First-principles data

| compound | space group | system | functional | remark | result | experiment |
|---|---|---|---|---|---|---|
| Ga5AlP6 | P3m1 | - | PET-MAD-S 1.6 (machine-learned potential) | - | volume 20.3 Å³ per atom | - |
| TiHf2NbO8 | P2 | +1.5% uniaxial strain along [010] | r2SCAN meta-GGA | - | magnetic moment 0.08 μB per atom | - |
| MoSSe | #164 | biaxial ε∥ = -1.5%, (0001) plane | HSE06@PBE | - | calculated band gap 1.08 eV | MoSSe (P3m1): optical gap = 1.68 eV (film, 1 layer, photoluminescence) |
| GaIn₃P₂Sb₂ | #35 | - | PET-OMAD-S (machine-learned potential) | - | volume 28.2 Å³ per atom | - |
| CO₆Sn₂ | #21 | - | MACE-MPA-0+D3(BJ) (machine-learned potential) | doubtful: it relaxed to a cell whose proportions differ from the given one's by over 8% | lowest optical phonon at the zone centre (negative if imaginary) -142.5 cm⁻¹ | - |
| HfO₆Zr₂ | #164 | under 7.5 GPa | MACE-MPA-0 (machine-learned potential) | - | volume 10.9 Å³ per atom | - |
| ordered InSe₀.₅S₀.₅ | #8 | - | PBE+D3(BJ) | - | volume 24.6 Å³ per atom | - |
| ordered MoS₀.₅Te₁.₅ | #187 | ordered, space group P3m1, 12% unlike pairs | PET-OMAD-S (machine-learned potential) | doubtful: it includes the strain energy of another functional's geometry | formation energy -0.37 eV per atom | - |
| PtSi₈Ti₆Zr | #6 | - | r2SCAN meta-GGA | - | density of states within about 0.4 eV of the Fermi level 0.478 states/eV per atom | - |
| SnGe9 | Imm2 | -3% biaxial strain in the (100) plane | MACE-MPA-0 (machine-learned potential) | - | energy relative to the unstrained cell 19.51 meV/atom; mean in-plane stress, positive in tension -4.356 GPa | - |
| α-iron | - | under uniaxial strain of +0.75% in the [110] direction | SCAN | - | magnetic moment 2.54 μB per atom | unstrained Fe (Im-3m): saturation moment per atom = 2.218 μB (0 K) |
| Hg₆SSe₃Te₂ | #156 | - | DFT (PBEsol) | - | volume 30.3 Å³ per atom | - |
| Al2PSb | R3m | -0.5% biaxial strain in the (0001) plane | DFT (PBE) | - | strain normal to the (0001) plane 0.250 % | - |
| MgGeN2 | R-3m | - | DFT (PBEsol) | - | volume 9.5 Å³ per atom | - |
| ordered Sc₀.₅In₀.₅N | #12 | biaxial ε∥ = -1.5%, (001) plane | DFT (PBEsol) | - | volume 11.7 Å³ per atom | - |
| zinc-blende GaBi | F-43m | - | SCAN | doubtful | density of states within about 0.2 eV of the Fermi level 0.107 states/eV per atom | - |